{"formula": "Cu2O", "sg": "Pn-3m", "xc": "PBE+D3", "remark": "without LO-TO splitting", "top optical phonon [cm⁻¹]": 646, "lab value": "highest zone-centre phonon 605 cm⁻¹ (cuprite, single crystal, infrared reflectance with Kramers-Kronig transformation)"}
{"formula": "Ti2Mo2CN", "sg": "I-4m2", "xc": "MACE-MPA-0 (machine-learned potential)", "remark": "without LO-TO splitting", "top optical phonon [cm⁻¹]": 715}